First-principles data

According to DFT (r2SCAN), BaAuO2 (P63/mmc) has an atomic volume of 23 Å3/atom.
At the DFT (r2SCAN) level, Ti2CrGa2 (P4/mbm) shows an atomic volume of 16 Å3/atom.
According to r2SCAN+D3(BJ)-ATM, Hf6CuTe2 (P-62m) has an atomic volume of 20 Å3/atom.
At the rVV10 level, Ta2NbSe3 (R32) shows an atomic volume of 19 Å3/atom.
At the DFT-PBEsol level, Sc6As2S (C2/m) shows an atomic volume of 20 Å3/atom.
According to PET-MAD-S 1.6+D3(BJ) (machine-learned potential), In4AlAs4Sb (Cm) has an atomic volume of 28 Å3/atom.
At the hybrid DFT (HSE06) level, V4AuAlB2 (Amm2) shows an atomic volume of 12 Å3/atom.
According to DFT (r2SCAN), Li2SiTeSe2 (Cmc2_1) has an atomic volume of 25 Å3/atom.
At the DFT (r2SCAN) level, Ta2Mo3 (R-3m) shows an atomic volume of 16 Å3/atom.
At the DFT-PBEsol level, Ti2MoCu (P4/mmm) shows an atomic volume of 15 Å3/atom.
According to r2SCAN+D3(BJ), UB2O6 (C2) has an atomic volume of 13 Å3/atom. When it is measured, the volume is 12.88 Å³/atom (296 K, diffraction).
At the DFT (r2SCAN) level, ordered Mg0.5Zn0.5La (Fm-3m) shows an atomic volume of 29 Å3/atom.
According to DFT (r2SCAN), Zn3CdGe4N8 (P1) has an atomic volume of 12 Å3/atom.
At the DFT-PBEsol level, Y2InSn2 (P4/mbm) shows an atomic volume of 26 Å3/atom.
At the hybrid DFT (HSE06) level, Ti3Co2IrRh3Al3 (Imm2) shows an atomic volume of 13 Å3/atom.
According to DFT-PBEsol, Hf3Ru2Ni (P4/mmm) has an atomic volume of 16 Å3/atom.
At the DFT (r2SCAN) level, VIn3Ga (R-3m) shows an atomic volume of 24 Å3/atom.
According to MACE-MPA-0 (machine-learned potential), Cu2CdGeSTe3 (Cm) has an atomic volume of 27 Å3/atom.
According to DFT (r2SCAN), Hf3GaN (Cmcm) has an atomic volume of 16 Å3/atom.
According to MACE-MPA-0 (machine-learned potential), LaTl5Te4 (C2/m) has an atomic volume of 40 Å3/atom.
According to DFT-PBEsol, ordered Mg0.5Zn0.5Te (Fdd2) has an atomic volume of 31 Å3/atom.
At the DFT (r2SCAN) level, Nb6SeS (Pm-3) shows an atomic volume of 17 Å3/atom.
According to DFT (r2SCAN), La2ScZn (P4mm) has an atomic volume of 28 Å3/atom.
At the DFT-PBEsol level, RbAgH2Br4 (I222) shows an atomic volume of 27 Å3/atom.